crystal & symmetry & case & theory & remark & result & measured \\
\hline
Mo2Se & P-3m1 & - & hybrid DFT (HSE06) & - & D(E) averaged from about 0.2 eV below to about 0.2 eV above EF 0.584 states/eV per atom & - \\
NiIn4 & Im-3m & - & hybrid DFT (HSE06) & doubtful & D(E) averaged from about 0.2 eV below to about 0.2 eV above EF 0.458 states/eV per atom & - \\
cubic spinel Ge3N4 & - & - & mBJ & doubtful & hole conductivity effective mass (directional harmonic mean) 1.001 m_e & - \\
Sr2RhAl & R3m & - & PET-OMat-S (machine-learned potential) & - & elastic modulus C44 9.00 GPa; Poisson's ratio from the Hill-averaged bulk and shear moduli 0.314; speed of sound (longitudinal, polycrystalline) 3.598 km/s; transverse wave speed cT in a polycrystalline solid 1.876 km/s; elastic-constant Debye temperature TD 193.8 K & - \\
tetragonal scheelite BiVO4 & - & - & DFT-PBEsol & - & formation energy per atom -2.0 eV per atom & - \\
CoAl2 & I4/mmm & - & hybrid DFT (HSE06) & - & D(E) averaged from about 0.2 eV below to about 0.2 eV above EF 0.305 states/eV per atom; mean Fermi speed 5.009 10⁵ m/s & - \\
CaGe4O9 & C2 & (010)-plane biaxial strain: -1% & rigid-ion Morse (force field) & - & atomic volume 13 Å^3/atom & - \\
Cd3PbS2Te2 & Pm & - & hybrid DFT (HSE06) & - & calculated direct band gap 1.203 eV & - \\
ZrMnZn3Hg & R3m & +1.6% uniaxial strain along [0001] & hybrid DFT (HSE06) & - & net magnetization 0.3 Bohr magnetons per atom & - \\
LuScGe2O7 & C2 & - & DFT (r2SCAN) & - & bulk modulus K 144 GPa & - \\
Nb7Ni & Im-3m & - & r2SCAN+rVV10 & - & calculated band gap 0.0 eV & - \\
CrIn & Fd-3m & - & SevenNet-0 (machine-learned potential) & - & formation energy per atom 0.5 eV per atom & - \\
DySnO & P4/nmm & - & MACE-MPA-0 (machine-learned potential) & not the ground state & bulk modulus K 64 GPa & - \\
Hf4MoCN4 & I4mm & - & MACE-MPA-0 (machine-learned potential) & - & softest optical mode frequency at q = 0 (negative if unstable) 73.51 cm^-1 & - \\
chalcopyrite CuGaS2 & I-42d & under uniaxial strain of -2% in the [110] direction & DFT-PBEsol & - & hole conductivity effective mass (directional harmonic mean) 0.360 m_e; ΔE vs. the undeformed cell 2.451 meV/atom; axial stress under uniaxial loading (tensile positive) -2.046 GPa & unstrained CuGaS2 (I-42d): hole mass = 0.69 m_e (single crystal, Hall-effect analysis) \\
YSH & P-6m2 & - & MACE-MPA-0 (machine-learned potential) & - & atomic volume 15 Å^3/atom & - \\